Q: What does HSE give for delafossite CuLaO$_2$ [No. 166] (biaxial ε$_∥$ = -1.5%, (11$\bar{2}$0) plane)?
A: The cell parameter along the c axis is 16.78 Å, the D$_{calc}$ is 5.476 g/cc, the mean nearest-neighbor separation is 1.948 Å, the minimum first-shell distance around Cu is 1.793 Å, the longest Cu–X distance (X = first-shell neighbor) is 1.793 Å and the out-of-plane strain ε$_⊥$ for the (11$\bar{2}$0) orientation is 1.327 %.
In the lab, unstrained CuLaO2 (delafossite, R-3m) shows a = 3.833, c = 17.092 Å.

Q: What does HSE give for stannite copper cadmium germanium selenide [No. 121] (biaxial ε$_∥$ = -1.5%, (100) plane)?
A: The cell parameter along the c axis is 10.99 Å, the D$_{calc}$ is 5.639 g/cc, the mean nearest-neighbor separation is 2.427 Å, the minimum first-shell distance around Cd is 2.664 Å, the longest Cd–X distance (X = first-shell neighbor) is 2.664 Å and the out-of-plane strain ε$_⊥$ for the (100) orientation is 1.717 %.
As measured, unstrained Cu2CdGeSe4 (stannite, I-42m) has c = 10.988 Å (300 K). As measured, unstrained Cu2CdGeSe4 (α, stannite type, I-42m) has a density of 5.45 g/cm³.

Q: What does r²SCAN give for Ruddlesden–Popper O$_7$Sr$_3$V$_2$ (ε_[100] = +1.2%, uniaxial)?
A: The cell parameter along the c axis is 20.08 Å, the D$_{calc}$ is 5.270 g/cc, the mean nearest-neighbor separation is 2.089 Å, the minimum first-shell distance around Sr is 2.499 Å, the longest Sr–X distance (X = first-shell neighbor) is 2.740 Å and the mean transverse normal strain is -0.311 %.
As measured, unstrained O7Sr3V2 (tetragonal, I4/mmm) has a = 3.839, c = 20.25 Å (polycrystal, powder X-ray diffraction).

Q: What does HSE give for SnGe2SiSe8 [P-4] (+1% biaxial strain in the (100) plane)?
A: The cell parameter along the c axis is 9.767 Å, the D$_{calc}$ is 4.307 g/cc, the mean nearest-neighbor separation is 2.344 Å, the minimum first-shell distance around Ge is 2.358 Å, the longest Ge–X distance (X = first-shell neighbor) is 2.385 Å and the out-of-plane strain ε$_⊥$ for the (100) orientation is -0.488 %.

Q: What does r²SCAN give for CdPbTe$_2$ [No. 123] (remark: doubtful)?
A: The cell parameter along the c axis is 13.65 Å.

Task: estimate the r²SCAN result for Be$_4$MgSSe$_4$ [No. 160] (biaxial ε$_∥$ = +2%, (10$\bar{1}$0) plane).
Answer: cell parameter along the c axis 47.07 Å, D$_{calc}$ 3.607 g/cc, mean nearest-neighbor separation 2.247 Å, minimum first-shell distance around Mg 2.462 Å, longest Mg–X distance (X = first-shell neighbor) 2.620 Å and out-of-plane strain ε$_⊥$ for the (10$\bar{1}$0) orientation -1.141 %

Q: What does r²SCAN give for ordered Pd$_4$Se$_{0.5}$S$_{0.5}$ [No. 81] (ε_[100] = +1.6%, uniaxial)?
A: The cell parameter along the c axis is 5.616 Å, the D$_{calc}$ is 10.33 g/cc, the mean nearest-neighbor separation is 2.413 Å, the minimum first-shell distance around Se is 2.460 Å, the longest Se–X distance (X = first-shell neighbor) is 2.540 Å and the mean transverse normal strain is -0.575 %.

Q: What does r2SCAN+rVV10 give for ordered Sn$_{0.5}$Si$_{1.5}$O$_3$ [No. 146] (remark: doubtful: two programs disagree under rev-vdW-DF2)?
A: The cell parameter along the c axis is 18.87 Å.

Q: What does HSE give for NbO$_4$Rb$_3$ [No. 121] (biaxial ε$_∥$ = +3%, (100) plane)?
A: The cell parameter along the c axis is 11.46 Å, the D$_{calc}$ is 3.407 g/cc, the mean nearest-neighbor separation is 2.218 Å, the minimum first-shell distance around Rb is 2.793 Å, the longest Rb–X distance (X = first-shell neighbor) is 2.898 Å and the out-of-plane strain ε$_⊥$ for the (100) orientation is -3.560 %.

Q: What does HSE give for chalcopyrite copper gallium sulfide (ε_[100] = -0.75%, uniaxial)?
A: The cell parameter along the c axis is 10.55 Å, the D$_{calc}$ is 4.343 g/cc, the mean nearest-neighbor separation is 2.297 Å, the minimum first-shell distance around Cu is 2.322 Å, the longest Cu–X distance (X = first-shell neighbor) is 2.322 Å and the mean transverse normal strain is 0.296 %.
In experiments on unstrained CuGaS2 (chalcopyrite, I-42d), the density is 4.38 g/cm³ (298 K). In experiments on unstrained CuGaS2 (tetragonal, I-42d), a = 5.36, c = 10.49 Å.

Q: What does GGA-PBEsol give for Fe$_6$Ge$_6$Hf [No. 191] (biaxial ε$_∥$ = -0.8%, (10$\bar{1}$0) plane)?
A: The cell parameter along the c axis is 7.888 Å, the D$_{calc}$ is 9.377 g/cc, the mean nearest-neighbor separation is 2.463 Å, the minimum first-shell distance around Ge is 2.427 Å, the longest Ge–X distance (X = first-shell neighbor) is 2.693 Å and the out-of-plane strain ε$_⊥$ for the (10$\bar{1}$0) orientation is 0.634 %.
In experiments on unstrained Fe6Ge6Hf (P6/mmm), a = 5.025, c = 8.015 Å (diffraction).

Task: estimate the HSE result for Bi$_2$CaO$_6$ [No. 162] (biaxial ε$_∥$ = -1%, (10$\bar{1}$0) plane).
Answer: cell parameter along the c axis 4.995 Å, D$_{calc}$ 7.013 g/cc, mean nearest-neighbor separation 2.124 Å, minimum first-shell distance around Bi 2.087 Å, longest Bi–X distance (X = first-shell neighbor) 2.100 Å and out-of-plane strain ε$_⊥$ for the (10$\bar{1}$0) orientation 0.780 %

Task: estimate the r2SCAN+D3(BJ) result for SbScSeTe$_2$ [No. 160] (remark: doubtful: two programs disagree under rVV10).
Answer: cell parameter along the c axis 59.59 Å

Q: What does r²SCAN give for Sc3Rh2Pt [P4/mmm] (-1% biaxial strain in the (001) plane) (remark: doubtful: the k-mesh, or the interpolation on it, may be too coarse)?
A: The cell parameter along the c axis is 9.842 Å, the D$_{calc}$ is 8.848 g/cc, the minimum first-shell distance around Rh is 2.782 Å, the longest Rh–X distance (X = first-shell neighbor) is 2.787 Å and the out-of-plane strain ε$_⊥$ for the (001) orientation is 0.866 %.

Q: What does r²SCAN give for Co3Ga2In2 [R-3m] (+0.75% biaxial strain in the (10-10) plane)?
A: The cell parameter along the c axis is 19.80 Å, the D$_{calc}$ is 8.695 g/cc, the mean nearest-neighbor separation is 2.450 Å, the minimum first-shell distance around In is 2.552 Å, the longest In–X distance (X = first-shell neighbor) is 3.187 Å and the out-of-plane strain ε$_⊥$ for the (10$\bar{1}$0) orientation is -0.635 %.

Task: estimate the HSE06+D3 result for O1-nickel dioxide (ε_[0001] = +3%, uniaxial) (remark: doubtful: two programs disagree under rVV10).
Answer: cell parameter along the c axis 4.727 Å